| compound | space group | case | functional | remark | result | measured |
|---|---|---|---|---|---|---|
| trigonal Zn3HgS4 | P3m1 | - | r2SCAN meta-GGA | - | volume per atom 21.0 A^3/atom | - |
| cubic PbHfO3 | Pm-3m | at 4 GPa | DFT (PBE) | - | volume per atom 14.1 A^3/atom | PbHfO3 (Pbam) at ambient pressure: volume = 14.10 Å³/atom (100 K, diffraction) |
| WVTe4 | - | sheet, on the lattice of WMoTe4 | r2SCAN meta-GGA | doubtful | E_vac − EF 4.97 eV | - |
| cubic Li2TlPb | Fm-3m | - | DFT (PBEsol) | - | Hill-averaged shear modulus GH 13.60 GPa; VRH-averaged elastic modulus E 36.01 GPa; C11 43.63 GPa; C12 29.39 GPa; C44 20.93 GPa; ν_VRH 0.324 | - |
| Mo2Ni3P | P63/mmc | -2.25% biaxial strain in the (10-10) plane | WC | - | density of states within about 0.4 eV of the Fermi energy 0.813 states/eV per atom | - |
| rhombohedral BeCdSSe | R3m | - | WC | - | calculated minimum vertical band gap 1.822 eV | - |
| hexagonal Y2InGaS6 | P-6m2 | - | DFT (PBEsol) | doubtful: the gap is so narrow that the bands may be inverted | hole conductivity effective mass (directional harmonic mean) 0.606 m_0 | - |
| orthorhombic In2SbAs | I212121 | - | DFT (PBE) | - | crystal density 5.380 g/cm^3; avg. NN distance rNN 2.735 Å; lattice parameter a 6.420 Å; b-axis lattice constant 6.423 Å; c 25.53 Å | - |